Relaxed structures from a DFT study of F on Si's site in Si (Fd-3m)

They can include metastable forms and reference structures, such as a clean host or a free molecule. Learned potentials proposed many of the starting structures, and made any amorphous part.

A periodic cell (FSi53, charge +1), relaxed in r2SCAN with forces of up to 0.63 eV/Å left:
54
Lattice="8.1665 -8.1665 0 8.1665 0 8.1665 0 -8.1665 8.1665" pbc="T T T"
Si 4.758 -3.413 2.046
Si 7.389 -6.095 2.139
Si 2.079 -0.781 2.141
Si 8.801 -10.239 3.421
Si 6.092 -7.53 3.425
Si 3.39 -4.778 3.392
Si 7.462 -8.871 4.786
Si 4.748 -6.12 4.762
Si 10.196 -6.139 4.768
Si 2.049 -3.413 4.756
Si 7.465 -3.406 4.753
Si 4.761 -0.701 4.753
Si 8.83 -12.925 6.106
Si 6.1 -10.232 6.14
Si 11.562 -10.211 6.122
Si 3.4 -7.504 6.115
Si 8.833 -7.5 6.123
Si 6.12 -4.771 6.123
Si 2.094 -6.063 7.414
Si 7.324 -0.842 7.37
Si 7.48 -11.579 7.482
Si 4.754 -8.853 7.484
Si 10.195 -8.858 7.475
Si 7.474 -6.138 7.475
Si 12.908 -6.143 7.489
Si 4.749 -3.417 7.468
Si 10.193 -3.428 7.489
F 9.273 -15.182 8.387
Si 6.13 -12.963 8.826
Si 3.374 -10.207 8.826
Si 8.84 -10.22 8.841
Si 6.115 -7.494 8.842
Si 11.55 -7.504 8.846
Si 8.828 -4.784 8.846
Si 11.571 -12.928 8.855
Si 14.252 -10.246 8.892
Si 10.197 -11.575 10.197
Si 7.48 -8.855 10.186
Si 12.89 -8.863 10.215
Si 4.758 -6.136 10.196
Si 10.197 -6.136 10.195
Si 7.469 -3.442 10.213
Si 11.554 -15.646 11.561
Si 14.267 -12.952 11.583
Si 8.855 -12.949 11.56
Si 6.126 -10.207 11.554
Si 11.548 -10.233 11.584
Si 8.836 -7.497 11.552
Si 12.914 -11.587 12.935
Si 10.197 -8.842 12.912
Si 7.491 -6.136 12.912
Si 14.285 -15.633 14.287
Si 11.556 -12.946 14.298
Si 8.871 -10.216 14.289

A periodic cell (FSi53, charge -1), relaxed in r2SCAN with forces of up to 0.68 eV/Å left:
54
Lattice="8.1665 -8.1665 0 8.1665 0 8.1665 0 -8.1665 8.1665" pbc="T T T"
F 9.115 -7.727 1.809
Si 4.706 -3.341 2.048
Si 7.341 -6.008 2.149
Si 2.091 -0.725 2.273
Si 6.088 -7.498 3.405
Si 3.387 -4.761 3.396
Si 8.831 -10.287 3.474
Si 7.472 -8.848 4.758
Si 4.734 -6.114 4.767
Si 10.207 -6.112 4.753
Si 2.038 -3.456 4.813
Si 7.478 -3.366 4.773
Si 4.824 -0.678 4.821
Si 8.819 -12.991 6.131
Si 6.085 -10.2 6.106
Si 11.589 -10.228 6.133
Si 3.331 -7.472 6.098
Si 8.844 -7.483 6.11
Si 6.11 -4.747 6.117
Si 7.464 -11.567 7.447
Si 4.722 -8.817 7.448
Si 12.921 -6.095 7.444
Si 10.211 -8.849 7.46
Si 1.755 -6.404 7.488
Si 7.478 -6.115 7.458
Si 4.768 -3.408 7.523
Si 10.181 -3.355 7.454
Si 7.764 -0.367 7.509
Si 11.434 -13.063 8.714
Si 14.417 -10.073 8.712
Si 6.072 -12.881 8.835
Si 8.83 -10.211 8.814
Si 3.331 -10.131 8.843
Si 6.106 -7.482 8.818
Si 11.571 -7.467 8.814
Si 8.842 -4.741 8.818
Si 10.201 -11.607 10.125
Si 12.962 -8.841 10.128
Si 4.714 -6.124 10.142
Si 7.484 -3.348 10.142
Si 7.475 -8.84 10.171
Si 10.202 -6.109 10.169
Si 14.258 -12.895 11.473
Si 11.572 -10.216 11.467
Si 8.834 -7.47 11.53
Si 11.656 -15.638 11.645
Si 8.851 -12.908 11.558
Si 6.126 -10.189 11.564
Si 10.225 -8.856 12.839
Si 7.448 -6.081 12.844
Si 12.913 -11.552 12.866
Si 14.355 -15.612 14.302
Si 11.552 -12.886 14.268
Si 8.844 -10.118 14.282

A periodic cell (FSi53, charge -1, net moment 2 μB), relaxed in r2SCAN with forces of up to 0.44 eV/Å left:
54
Lattice="8.1665 -8.1665 0 8.1665 0 8.1665 0 -8.1665 8.1665" pbc="T T T"
F 9.183 -7.814 1.751
Si 7.379 -6.008 2.043
Si 4.703 -3.341 2.049
Si 2.13 -0.77 2.274
Si 6.112 -7.471 3.375
Si 3.388 -4.767 3.409
Si 8.844 -10.298 3.489
Si 7.477 -8.838 4.738
Si 10.202 -6.114 4.737
Si 4.744 -6.134 4.764
Si 2.043 -3.463 4.836
Si 7.492 -3.385 4.763
Si 4.824 -0.682 4.836
Si 8.803 -12.981 6.14
Si 6.086 -10.184 6.095
Si 3.318 -7.469 6.102
Si 8.839 -7.476 6.107
Si 6.101 -4.742 6.114
Si 11.587 -10.227 6.158
Si 7.45 -11.551 7.446
Si 4.717 -8.813 7.444
Si 12.919 -6.086 7.445
Si 10.177 -3.356 7.442
Si 10.203 -8.837 7.468
Si 1.762 -6.352 7.501
Si 7.47 -6.108 7.458
Si 4.77 -3.409 7.533
Si 7.718 -0.408 7.494
Si 11.445 -13.039 8.743
Si 14.403 -10.084 8.74
Si 6.052 -12.853 8.832
Si 8.828 -10.208 8.82
Si 3.343 -10.148 8.833
Si 6.096 -7.473 8.82
Si 11.574 -7.463 8.819
Si 8.836 -4.734 8.819
Si 10.204 -11.597 10.139
Si 12.967 -8.835 10.139
Si 7.467 -8.835 10.172
Si 4.711 -6.118 10.159
Si 10.199 -6.103 10.171
Si 7.481 -3.349 10.158
Si 8.842 -12.912 11.541
Si 14.261 -12.899 11.49
Si 11.568 -10.2 11.473
Si 8.83 -7.466 11.533
Si 6.128 -10.193 11.575
Si 11.659 -15.652 11.655
Si 10.215 -8.852 12.849
Si 12.909 -11.544 12.866
Si 7.447 -6.085 12.861
Si 14.344 -15.612 14.305
Si 11.549 -12.891 14.261
Si 8.833 -10.129 14.265

A periodic cell (FSi53, charge -3), relaxed in r2SCAN with forces of up to 0.63 eV/Å left:
54
Lattice="8.1665 -8.1665 0 8.1665 0 8.1665 0 -8.1665 8.1665" pbc="T T T"
Si 7.531 -6.133 1.729
F 9.24 -7.872 1.852
Si 4.676 -3.315 2.064
Si 2.198 -0.845 2.325
Si 6.184 -7.39 3.271
Si 3.388 -4.765 3.432
Si 8.85 -10.338 3.509
Si 7.476 -8.812 4.683
Si 4.77 -6.163 4.744
Si 10.182 -6.114 4.686
Si 7.514 -3.416 4.742
Si 2.023 -3.498 4.888
Si 4.855 -0.667 4.886
Si 6.087 -10.153 6.063
Si 8.84 -7.476 6.085
Si 6.09 -4.738 6.108
Si 8.796 -13.006 6.213
Si 11.586 -10.23 6.173
Si 3.293 -7.403 6.15
Si 7.414 -11.534 7.445
Si 4.712 -8.793 7.424
Si 7.471 -6.11 7.446
Si 12.91 -6.049 7.446
Si 10.161 -3.356 7.423
Si 10.194 -8.828 7.47
Si 4.767 -3.413 7.567
Si 7.803 -0.307 7.616
Si 1.611 -6.442 7.653
Si 11.396 -13.068 8.682
Si 14.432 -10.045 8.68
Si 8.815 -10.204 8.822
Si 3.343 -10.149 8.814
Si 6.097 -7.476 8.82
Si 11.574 -7.449 8.818
Si 8.839 -4.738 8.818
Si 6.033 -12.829 8.875
Si 10.197 -11.605 10.129
Si 12.986 -8.819 10.125
Si 4.694 -6.114 10.135
Si 7.477 -3.336 10.136
Si 7.464 -8.83 10.189
Si 10.197 -6.101 10.185
Si 8.775 -12.97 11.451
Si 14.255 -12.896 11.477
Si 11.556 -10.176 11.457
Si 6.125 -10.192 11.596
Si 8.827 -7.462 11.56
Si 11.696 -15.664 11.671
Si 12.899 -11.53 12.848
Si 10.216 -8.842 12.888
Si 7.436 -6.076 12.885
Si 11.526 -12.891 14.228
Si 8.782 -10.119 14.293
Si 14.366 -15.61 14.374

A periodic cell (FSi53, charge -2, net moment 1 μB), relaxed in r2SCAN with forces of up to 0.38 eV/Å left:
54
Lattice="8.1665 -8.1665 0 8.1665 0 8.1665 0 -8.1665 8.1665" pbc="T T T"
F 9.178 -7.788 1.828
Si 7.392 -6.039 1.999
Si 4.694 -3.33 2.04
Si 2.13 -0.764 2.283
Si 6.116 -7.46 3.351
Si 3.39 -4.761 3.407
Si 8.841 -10.299 3.477
Si 7.472 -8.835 4.722
Si 10.199 -6.11 4.722
Si 4.75 -6.14 4.754
Si 2.033 -3.462 4.832
Si 7.5 -3.387 4.761
Si 4.829 -0.675 4.839
Si 6.089 -10.184 6.091
Si 8.839 -7.477 6.097
Si 3.315 -7.43 6.112
Si 6.098 -4.741 6.106
Si 8.842 -12.996 6.16
Si 11.59 -10.232 6.154
Si 7.457 -11.561 7.438
Si 4.715 -8.801 7.43
Si 12.922 -6.089 7.439
Si 10.167 -3.351 7.434
Si 10.202 -8.839 7.464
Si 7.471 -6.108 7.452
Si 4.768 -3.415 7.542
Si 1.758 -6.382 7.56
Si 7.743 -0.385 7.578
Si 11.441 -13.047 8.701
Si 14.401 -10.085 8.699
Si 6.05 -12.853 8.835
Si 8.826 -10.212 8.819
Si 3.332 -10.133 8.824
Si 6.098 -7.476 8.819
Si 11.573 -7.461 8.818
Si 8.836 -4.734 8.819
Si 10.208 -11.608 10.127
Si 12.969 -8.844 10.127
Si 4.71 -6.109 10.145
Si 7.469 -3.345 10.145
Si 7.47 -8.835 10.176
Si 10.196 -6.105 10.175
Si 8.823 -12.925 11.515
Si 14.268 -12.906 11.493
Si 11.558 -10.195 11.47
Si 8.831 -7.467 11.548
Si 11.668 -15.65 11.649
Si 6.126 -10.195 11.576
Si 12.907 -11.543 12.859
Si 10.215 -8.849 12.873
Si 7.452 -6.088 12.887
Si 14.36 -15.643 14.333
Si 11.545 -12.891 14.256
Si 8.799 -10.112 14.29

A periodic cell (FSi53, net moment 1 μB), relaxed in r2SCAN with forces of up to 0.51 eV/Å left:
54
Lattice="8.1665 -8.1665 0 8.1665 0 8.1665 0 -8.1665 8.1665" pbc="T T T"
F 8.111 -7.888 0.324
Si 4.795 -3.39 2.048
Si 7.506 -6.053 2.149
Si 2.071 -0.622 2.087
Si 8.873 -10.175 3.397
Si 6.156 -7.479 3.41
Si 3.426 -4.753 3.403
Si 7.516 -8.831 4.772
Si 4.785 -6.112 4.764
Si 10.249 -6.087 4.798
Si 2.052 -3.404 4.762
Si 7.493 -3.362 4.797
Si 4.758 -0.688 4.754
Si 8.875 -12.934 6.148
Si 6.16 -10.188 6.144
Si 11.573 -10.212 6.132
Si 3.435 -7.461 6.147
Si 8.874 -7.463 6.134
Si 6.138 -4.755 6.137
Si 7.364 -0.753 7.414
Si 7.525 -11.553 7.491
Si 4.799 -8.824 7.495
Si 10.23 -8.832 7.489
Si 2.107 -6.086 7.479
Si 7.513 -6.104 7.493
Si 12.963 -6.115 7.498
Si 4.744 -3.428 7.49
Si 10.237 -3.369 7.51
Si 6.197 -12.945 8.846
Si 14.256 -10.252 8.848
Si 11.575 -12.932 8.879
Si 8.877 -10.191 8.864
Si 3.402 -10.139 8.861
Si 6.153 -7.461 8.864
Si 11.593 -7.475 8.855
Si 8.871 -4.742 8.858
Si 10.239 -11.541 10.228
Si 7.514 -8.828 10.213
Si 12.956 -8.834 10.208
Si 4.797 -6.102 10.228
Si 10.231 -6.112 10.208
Si 7.508 -3.38 10.21
Si 11.587 -15.618 11.586
Si 8.889 -12.883 11.618
Si 14.324 -12.906 11.59
Si 6.149 -10.187 11.573
Si 11.6 -10.181 11.594
Si 8.872 -7.47 11.58
Si 12.964 -11.544 12.946
Si 10.237 -8.816 12.945
Si 7.51 -6.116 12.939
Si 14.27 -15.646 14.257
Si 11.609 -12.895 14.328
Si 8.881 -10.175 14.317

A periodic cell (FSi53, charge -1), relaxed in r2SCAN with forces of up to 0.56 eV/Å left:
54
Lattice="8.1665 -8.1665 0 8.1665 0 8.1665 0 -8.1665 8.1665" pbc="T T T"
Si 4.896 -3.521 2.059
Si 2.268 -0.907 2.151
Si 6.204 -7.373 3.195
Si 8.824 -10.211 3.407
Si 3.4 -4.764 3.41
Si 7.454 -8.757 4.657
Si 10.148 -6.075 4.657
Si 4.758 -0.657 4.745
Si 4.752 -6.134 4.759
Si 2.035 -3.386 4.757
Si 7.512 -3.378 4.751
Si 8.795 -12.835 6.131
Si 11.54 -10.16 6.107
Si 6.05 -10.062 6.052
Si 8.809 -7.425 6.063
Si 6.096 -4.717 6.089
Si 3.23 -7.356 6.273
Si 7.412 -11.425 7.398
Si 10.165 -8.78 7.435
Si 12.813 -6.029 7.399
Si 4.689 -8.769 7.494
Si 7.456 -6.077 7.45
Si 4.734 -3.356 7.457
Si 10.157 -3.32 7.493
Si 1.755 -5.985 7.72
Si 7.358 -0.402 7.697
Si 6.173 -12.951 8.707
Si 11.514 -12.831 8.827
Si 8.8 -10.128 8.814
Si 14.216 -10.142 8.831
Si 6.093 -7.426 8.837
Si 11.514 -7.416 8.814
Si 8.805 -4.716 8.836
Si 3.564 -10.35 8.859
F 1.492 -8.34 9.042
Si 7.744 -14.479 9.565
Si 10.176 -11.463 10.193
Si 7.456 -8.783 10.201
Si 12.868 -8.776 10.19
Si 4.722 -6.051 10.168
Si 10.161 -6.078 10.2
Si 7.435 -3.346 10.174
Si 8.788 -12.984 11.353
Si 11.582 -15.617 11.555
Si 14.234 -12.856 11.557
Si 6.14 -10.193 11.57
Si 11.488 -10.084 11.587
Si 8.791 -7.413 11.593
Si 12.862 -11.472 12.892
Si 7.423 -6.041 12.936
Si 10.138 -8.743 13
Si 11.453 -12.835 14.213
Si 14.21 -15.584 14.288
Si 8.761 -10.03 14.422

A periodic cell (FSi53, charge -1), relaxed in r2SCAN with forces of up to 0.34 eV/Å left:
54
Lattice="8.1665 -8.1665 0 8.1665 0 8.1665 0 -8.1665 8.1665" pbc="T T T"
Si 1.826 -0.422 1.534
Si 4.622 -3.251 2.082
Si 7.179 -5.881 2.2
Si 8.891 -10.083 3.256
Si 6.029 -7.446 3.48
Si 3.347 -4.705 3.45
Si 7.505 -8.827 4.702
Si 10.207 -6.144 4.69
Si 4.694 -6.082 4.821
Si 7.457 -3.375 4.763
Si 1.974 -3.344 4.789
Si 4.742 -0.598 4.774
Si 6.197 -10.224 6.1
Si 11.566 -10.173 6.115
Si 8.85 -7.473 6.099
Si 6.105 -4.732 6.148
Si 3.414 -7.478 6.191
Si 8.93 -13.029 6.285
Si 4.83 -8.868 7.449
Si 10.254 -3.46 7.439
Si 7.512 -11.589 7.517
Si 10.205 -8.824 7.484
Si 7.495 -6.109 7.472
Si 12.967 -6.146 7.511
Si 4.756 -3.354 7.497
Si 2.131 -6.293 7.731
Si 7.686 -0.773 7.683
Si 3.331 -10.123 8.772
Si 11.618 -12.917 8.851
Si 5.953 -12.754 8.876
Si 8.851 -10.187 8.868
Si 14.315 -10.222 8.863
Si 6.137 -7.468 8.851
Si 11.566 -7.477 8.877
Si 8.858 -4.755 8.854
F 7.905 -14.997 9.234
Si 10.226 -11.564 10.199
Si 12.932 -8.851 10.219
Si 7.491 -8.818 10.23
Si 4.798 -6.095 10.234
Si 10.201 -6.111 10.237
Si 7.496 -3.405 10.238
Si 11.487 -15.668 11.412
Si 14.354 -12.96 11.626
Si 8.82 -12.892 11.574
Si 11.574 -10.213 11.602
Si 6.09 -10.149 11.601
Si 8.863 -7.485 11.627
Si 12.963 -11.588 12.935
Si 10.222 -8.855 12.984
Si 7.533 -6.14 13.038
Si 11.6 -13.002 14.257
Si 8.849 -10.256 14.316
Si 14.418 -15.715 14.43

A periodic cell (FSi53, net moment 1 μB), relaxed in r2SCAN with forces of up to 0.61 eV/Å left:
54
Lattice="8.1665 -8.1665 0 8.1665 0 8.1665 0 -8.1665 8.1665" pbc="T T T"
Si 4.75 -3.417 2.027
Si 7.441 -6.162 2.113
Si 1.989 -0.71 2.099
Si 8.812 -10.234 3.419
Si 6.095 -7.527 3.424
Si 3.389 -4.779 3.386
Si 7.479 -3.412 4.748
Si 4.754 -0.686 4.744
Si 7.45 -8.887 4.789
Si 4.752 -6.122 4.756
Si 10.191 -6.146 4.77
Si 2.046 -3.412 4.751
Si 8.832 -12.924 6.092
Si 11.568 -10.213 6.115
Si 3.403 -7.503 6.1
Si 8.823 -7.511 6.127
Si 6.12 -4.767 6.119
Si 6.088 -10.244 6.153
Si 2.142 -6.019 7.38
Si 7.475 -11.599 7.488
Si 4.731 -8.861 7.491
Si 10.195 -8.868 7.477
Si 12.913 -6.158 7.479
Si 7.467 -6.14 7.478
Si 4.78 -3.385 7.474
Si 10.18 -3.422 7.481
Si 7.425 -0.74 7.457
F 9.37 -15.092 8.421
Si 6.142 -13.001 8.836
Si 11.604 -12.898 8.834
Si 3.329 -10.191 8.843
Si 8.833 -10.226 8.843
Si 6.106 -7.501 8.842
Si 14.285 -10.217 8.861
Si 11.553 -7.512 8.851
Si 8.822 -4.781 8.852
Si 10.193 -11.591 10.194
Si 7.47 -8.863 10.195
Si 12.904 -8.876 10.214
Si 4.74 -6.144 10.195
Si 10.19 -6.144 10.197
Si 7.46 -3.429 10.216
Si 11.534 -15.665 11.559
Si 8.843 -12.965 11.561
Si 14.264 -12.959 11.576
Si 6.111 -10.224 11.558
Si 11.542 -10.237 11.578
Si 8.831 -7.503 11.563
Si 12.905 -11.597 12.935
Si 10.185 -8.864 12.925
Si 7.47 -6.149 12.924
Si 14.279 -15.679 14.293
Si 11.548 -12.954 14.305
Si 8.825 -10.22 14.298

A periodic cell (FSi53, charge +1), relaxed in r2SCAN with forces of up to 0.53 eV/Å left:
54
Lattice="8.1665 -8.1665 0 8.1665 0 8.1665 0 -8.1665 8.1665" pbc="T T T"
Si 4.767 -3.42 2.043
Si 7.454 -6.038 2.076
Si 2.117 -0.802 2.097
Si 8.837 -10.246 3.393
Si 6.156 -7.51 3.376
Si 3.41 -4.796 3.392
Si 7.501 -8.868 4.747
Si 4.795 -6.136 4.732
Si 10.203 -6.148 4.753
Si 2.065 -3.437 4.755
Si 7.475 -3.409 4.768
Si 4.762 -0.715 4.759
Si 8.811 -12.957 6.12
Si 6.138 -10.229 6.106
Si 11.565 -10.23 6.131
Si 3.427 -7.539 6.103
Si 8.85 -7.51 6.118
Si 6.13 -4.789 6.125
Si 2.229 -5.963 7.314
Si 7.35 -0.86 7.37
Si 7.489 -11.574 7.483
Si 4.786 -8.877 7.476
Si 10.207 -8.864 7.477
Si 7.49 -6.153 7.473
Si 12.929 -6.146 7.49
Si 4.762 -3.432 7.467
Si 10.22 -3.446 7.48
Si 6.114 -12.93 8.83
Si 3.411 -10.236 8.823
Si 8.851 -10.22 8.845
Si 6.131 -7.509 8.839
Si 11.572 -7.514 8.842
Si 8.852 -4.8 8.839
Si 11.585 -12.93 8.886
Si 14.271 -10.259 8.877
F 8.519 -15.042 9.237
Si 10.201 -11.569 10.211
Si 7.485 -8.869 10.198
Si 12.93 -8.86 10.203
Si 4.773 -6.162 10.203
Si 10.216 -6.153 10.195
Si 7.492 -3.453 10.201
Si 11.55 -15.67 11.551
Si 14.287 -12.959 11.572
Si 8.853 -12.916 11.595
Si 6.127 -10.222 11.567
Si 11.584 -10.229 11.571
Si 8.851 -7.51 11.553
Si 12.933 -11.596 12.929
Si 10.206 -8.865 12.906
Si 7.49 -6.162 12.909
Si 14.304 -15.651 14.305
Si 11.575 -12.967 14.283
Si 8.882 -10.229 14.297

A periodic cell (FSi53, charge -1), relaxed in r2SCAN with forces of up to 0.61 eV/Å left:
54
Lattice="8.1665 -8.1665 0 8.1665 0 8.1665 0 -8.1665 8.1665" pbc="T T T"
F 8.258 -8.519 0.623
Si 7.632 -6.141 2.004
Si 4.799 -3.368 2.029
Si 2.12 -0.691 2.17
Si 6.182 -7.456 3.33
Si 8.836 -10.21 3.383
Si 3.428 -4.745 3.372
Si 7.498 -8.822 4.73
Si 4.767 -6.155 4.713
Si 2.04 -3.403 4.73
Si 10.25 -6.087 4.783
Si 7.493 -3.401 4.753
Si 4.834 -0.675 4.817
Si 8.916 -12.925 6.134
Si 6.137 -10.172 6.108
Si 11.572 -10.221 6.103
Si 8.867 -7.472 6.106
Si 3.359 -7.4 6.144
Si 6.107 -4.78 6.086
Si 7.521 -11.542 7.44
Si 4.762 -8.791 7.44
Si 7.397 -0.854 7.436
Si 10.23 -8.836 7.462
Si 7.492 -6.112 7.455
Si 12.983 -6.09 7.503
Si 4.662 -3.515 7.458
Si 10.231 -3.372 7.484
Si 1.819 -6.278 7.58
Si 11.456 -13.037 8.785
Si 6.229 -12.928 8.848
Si 14.171 -10.335 8.781
Si 8.866 -10.192 8.835
Si 3.4 -10.127 8.827
Si 6.133 -7.47 8.835
Si 11.596 -7.473 8.825
Si 8.856 -4.751 8.823
Si 10.232 -11.567 10.177
Si 7.509 -8.821 10.188
Si 12.963 -8.848 10.162
Si 4.755 -6.112 10.178
Si 10.229 -6.107 10.178
Si 7.472 -3.4 10.167
Si 11.591 -10.189 11.539
Si 11.632 -15.63 11.621
Si 8.88 -12.915 11.566
Si 14.299 -12.928 11.554
Si 6.159 -10.179 11.568
Si 8.871 -7.466 11.558
Si 12.953 -11.542 12.906
Si 10.246 -8.82 12.912
Si 7.525 -6.088 12.921
Si 14.371 -15.612 14.336
Si 11.618 -12.894 14.311
Si 8.881 -10.207 14.251

A periodic cell (FSi53, charge -2, net moment 1 μB), relaxed in r2SCAN with forces of up to 0.38 eV/Å left:
54
Lattice="8.1665 -8.1665 0 8.1665 0 8.1665 0 -8.1665 8.1665" pbc="T T T"
F 9.33 -8.214 1.347
Si 7.581 -6.2 1.772
Si 4.791 -3.455 2.063
Si 2.215 -0.903 2.264
Si 6.168 -7.429 3.303
Si 3.401 -4.798 3.437
Si 8.84 -10.303 3.493
Si 7.466 -8.823 4.714
Si 10.165 -6.109 4.711
Si 4.754 -6.177 4.785
Si 2.029 -3.472 4.831
Si 7.511 -3.404 4.778
Si 4.765 -0.691 4.788
Si 6.072 -10.155 6.093
Si 8.822 -7.472 6.104
Si 6.093 -4.748 6.115
Si 8.82 -12.958 6.168
Si 11.562 -10.226 6.153
Si 3.266 -7.406 6.212
Si 7.432 -11.533 7.439
Si 12.876 -6.085 7.432
Si 4.701 -8.804 7.471
Si 10.181 -8.832 7.472
Si 7.459 -6.11 7.473
Si 4.759 -3.406 7.527
Si 10.153 -3.351 7.471
Si 7.529 -0.414 7.591
Si 1.724 -6.235 7.665
Si 11.459 -12.964 8.751
Si 6.114 -12.937 8.811
Si 8.809 -10.2 8.834
Si 14.316 -10.111 8.76
Si 6.088 -7.472 8.848
Si 11.549 -7.46 8.833
Si 8.82 -4.741 8.847
Si 3.454 -10.27 8.862
Si 10.193 -11.565 10.173
Si 7.459 -8.833 10.204
Si 12.931 -8.825 10.175
Si 4.7 -6.091 10.16
Si 10.179 -6.114 10.205
Si 7.451 -3.351 10.171
Si 8.794 -12.963 11.471
Si 14.248 -12.9 11.529
Si 11.522 -10.156 11.534
Si 11.604 -15.648 11.609
Si 6.13 -10.22 11.592
Si 8.808 -7.464 11.587
Si 12.881 -11.527 12.884
Si 7.427 -6.087 12.92
Si 10.177 -8.82 12.953
Si 14.257 -15.649 14.29
Si 11.502 -12.886 14.254
Si 8.766 -10.096 14.358

A periodic cell (FSi53, net moment 1 μB), relaxed in r2SCAN with forces of up to 0.61 eV/Å left:
54
Lattice="8.1665 -8.1665 0 8.1665 0 8.1665 0 -8.1665 8.1665" pbc="T T T"
F 9.201 -7.971 1.3
Si 7.412 -6.054 2.036
Si 4.744 -3.381 2.068
Si 2.107 -0.76 2.168
Si 6.115 -7.472 3.384
Si 3.386 -4.758 3.42
Si 8.835 -10.241 3.46
Si 7.472 -8.825 4.755
Si 4.75 -6.107 4.775
Si 10.179 -6.101 4.752
Si 2.034 -3.42 4.803
Si 7.468 -3.374 4.773
Si 4.752 -0.672 4.781
Si 8.797 -12.918 6.144
Si 6.09 -10.169 6.117
Si 11.556 -10.198 6.146
Si 3.362 -7.47 6.144
Si 8.828 -7.464 6.124
Si 6.112 -4.742 6.134
Si 7.446 -11.527 7.477
Si 4.739 -8.818 7.494
Si 10.188 -8.823 7.481
Si 2.034 -6.057 7.46
Si 7.472 -6.104 7.486
Si 12.883 -6.084 7.468
Si 4.755 -3.386 7.498
Si 10.176 -3.37 7.487
Si 7.407 -0.654 7.46
Si 6.082 -12.894 8.829
Si 11.544 -12.908 8.849
Si 8.819 -10.18 8.843
Si 11.544 -7.455 8.843
Si 3.392 -10.2 8.852
Si 14.277 -10.179 8.852
Si 6.107 -7.461 8.854
Si 8.827 -4.739 8.854
Si 10.187 -11.536 10.195
Si 7.465 -8.823 10.207
Si 12.905 -8.819 10.195
Si 4.74 -6.104 10.204
Si 10.186 -6.101 10.208
Si 7.472 -3.376 10.209
Si 8.834 -12.916 11.541
Si 11.577 -15.627 11.603
Si 14.258 -12.896 11.565
Si 6.115 -10.183 11.583
Si 11.541 -10.173 11.562
Si 8.818 -7.455 11.572
Si 12.898 -11.532 12.918
Si 10.184 -8.815 12.921
Si 7.449 -6.094 12.919
Si 14.258 -15.612 14.294
Si 11.527 -12.889 14.278
Si 8.832 -10.146 14.315

A periodic cell (FSi53, net moment 1 μB), relaxed in r2SCAN with forces of up to 0.52 eV/Å left:
54
Lattice="8.1665 -8.1665 0 8.1665 0 8.1665 0 -8.1665 8.1665" pbc="T T T"
F 8.48 -7.105 1.401
Si 4.788 -3.415 2.022
Si 2.105 -0.742 2.019
Si 7.412 -6.04 2.135
Si 8.835 -10.184 3.348
Si 6.076 -7.468 3.413
Si 3.392 -4.752 3.379
Si 7.482 -8.83 4.721
Si 10.201 -6.111 4.72
Si 2.036 -3.38 4.725
Si 4.752 -0.659 4.725
Si 4.736 -6.103 4.759
Si 7.47 -3.365 4.759
Si 8.846 -12.93 6.092
Si 6.133 -10.206 6.086
Si 11.567 -10.192 6.096
Si 3.396 -7.494 6.104
Si 8.841 -7.47 6.09
Si 6.106 -4.737 6.113
Si 7.496 -11.562 7.445
Si 4.774 -8.85 7.446
Si 10.204 -8.83 7.447
Si 2.101 -6.069 7.39
Si 7.48 -6.107 7.447
Si 12.937 -6.127 7.446
Si 10.223 -3.409 7.445
Si 7.455 -0.726 7.408
Si 4.752 -3.377 7.472
Si 6.142 -12.936 8.801
Si 11.56 -12.919 8.814
Si 3.43 -10.229 8.806
Si 8.848 -10.197 8.815
Si 14.293 -10.187 8.818
Si 6.122 -7.475 8.811
Si 11.569 -7.476 8.817
Si 8.845 -4.75 8.813
Si 10.204 -11.557 10.174
Si 7.483 -8.836 10.166
Si 12.928 -8.833 10.175
Si 4.761 -6.109 10.162
Si 10.206 -6.112 10.168
Si 7.478 -3.391 10.166
Si 11.55 -15.63 11.507
Si 14.297 -12.93 11.533
Si 6.122 -10.185 11.547
Si 11.567 -10.197 11.539
Si 8.848 -7.479 11.531
Si 8.839 -12.872 11.579
Si 12.936 -11.564 12.884
Si 10.207 -8.837 12.892
Si 7.492 -6.119 12.89
Si 14.312 -15.639 14.264
Si 11.581 -12.933 14.251
Si 8.865 -10.195 14.272

A periodic cell (FSi53, net moment 1 μB), relaxed in HSE06 with forces of up to 0.19 eV/Å left:
54
Lattice="8.1665 -8.1665 0 8.1665 0 8.1665 0 -8.1665 8.1665" pbc="T T T"
Si 7.401 -6.047 2.027
Si 4.739 -3.377 2.045
Si 2.114 -0.748 2.146
Si 8.838 -10.231 3.43
Si 6.123 -7.472 3.37
Si 3.39 -4.757 3.408
Si 7.477 -8.828 4.739
Si 10.19 -6.118 4.738
Si 4.755 -6.119 4.752
Si 2.035 -3.407 4.779
Si 7.479 -3.39 4.752
Si 4.771 -0.674 4.783
Si 8.814 -12.914 6.125
Si 6.103 -10.174 6.111
Si 11.567 -10.208 6.139
Si 3.369 -7.464 6.123
Si 8.833 -7.473 6.114
Si 6.112 -4.751 6.12
Si 2.063 -6.041 7.414
Si 7.409 -0.687 7.429
Si 7.462 -11.536 7.466
Si 4.742 -8.817 7.472
Si 10.196 -8.833 7.47
Si 7.474 -6.111 7.473
Si 12.894 -6.096 7.465
Si 4.761 -3.398 7.499
Si 10.181 -3.379 7.474
Si 6.084 -12.89 8.818
Si 11.547 -12.924 8.835
Si 3.39 -10.192 8.832
Si 8.831 -10.19 8.838
Si 14.284 -10.184 8.837
Si 6.115 -7.474 8.844
Si 11.552 -7.468 8.839
Si 8.834 -4.752 8.844
F 9.282 -16.063 9.495
Si 10.195 -11.554 10.187
Si 7.476 -8.831 10.201
Si 12.914 -8.832 10.191
Si 4.748 -6.114 10.192
Si 10.195 -6.11 10.201
Si 7.475 -3.385 10.193
Si 8.836 -12.934 11.531
Si 11.598 -15.645 11.599
Si 14.271 -12.911 11.557
Si 6.118 -10.191 11.572
Si 11.551 -10.193 11.56
Si 8.83 -7.466 11.569
Si 12.914 -11.549 12.918
Si 10.193 -8.828 12.916
Si 7.466 -6.103 12.917
Si 14.277 -15.618 14.295
Si 11.533 -12.905 14.274
Si 8.831 -10.165 14.297
